{"compound": "Sc3TaCo4", "space_group": "P4/mmm", "system": "(001) plane strained biaxially by -1%", "method": "DFT (r2SCAN)", "volume [Å³ per atom]": 14.7}
{"compound": "GaAlNBi", "space_group": "Pmn2_1", "system": "(010) plane strained biaxially by +3.6%", "method": "r2SCAN+D3(BJ)", "volume [Å³ per atom]": 20.7}
{"compound": "Ca3V2O8", "space_group": "C2/m", "system": "under uniaxial strain of -0.75% in the [010] direction", "method": "HLE16", "remark": "doubtful", "mean electron mass [electron masses]": 3.27}
{"compound": "monoclinic InNbO4", "method": "hybrid DFT (HSE06)", "computed smallest direct gap [eV]": 4.941}
{"compound": "Cr3Ir13", "space_group": "Amm2", "method": "DFT (r2SCAN)", "bulk modulus [GPa]": 316}
{"compound": "SiO2", "space_group": "P6_222", "method": "DFT (LDA)", "computed smallest direct gap [eV]": 5.631, "observed": "SiO2 (P42/mnm): optical gap = 8.75 eV (single crystal, 290 K, optical absorption threshold)"}
{"compound": "UHg2", "space_group": "P6/mmm", "system": "(0001) plane strained biaxially by +1.2%", "method": "DFT (LDA)", "net moment [μB per atom]": 1.01}
{"compound": "Au4BSi", "space_group": "C2/m", "system": "on the lattice of Pt4BSi", "method": "hybrid DFT (HSE06)", "computed band gap [eV]": 0.00}
{"compound": "CsCl-type FeAl", "system": "+1.6% (111) biaxial strain, out-of-plane dimension fixed", "method": "DFT (LDA)", "net moment [μB per atom]": 0.32}
{"compound": "ordered W0.75Mo0.25N", "space_group": "Pmm2", "method": "RPA@r2SCAN", "energy relative to the Imm2 order [meV/atom]": -3.844}
{"compound": "KInAs", "space_group": "C2/m", "method": "DFT (LDA)", "remark": "doubtful: it includes the strain energy of another functional's geometry", "energy of formation [eV per atom]": -0.44}
{"compound": "Li8Sn", "space_group": "I4/mmm", "method": "hybrid DFT (HSE06)", "computed band gap [eV]": 0.00}
{"compound": "ordered PuIn0.5Ga0.5", "space_group": "P4/mmm", "method": "DFT (LDA)", "net moment [μB per atom]": 0.00}
{"compound": "SrMg2As2O8", "space_group": "R-3", "method": "DFT (r2SCAN)", "mean electron mass [electron masses]": 0.43}
{"compound": "BaAg2GeSe3S", "space_group": "Cm", "method": "DFT-PBEsol", "volume [Å³ per atom]": 25.1}
{"compound": "Ag2MnTeO6", "space_group": "R3", "method": "SevenNet-0+D3(BJ) (machine-learned potential)", "shear modulus (Hill average) [GPa]": 14.27, "Young's modulus (Hill average) [GPa]": 40.67, "elastic constant C11 [GPa]": 154.5, "elastic constant C12 [GPa]": 84.42, "elastic constant C13 [GPa]": 62.27, "elastic constant C33 [GPa]": 107.3}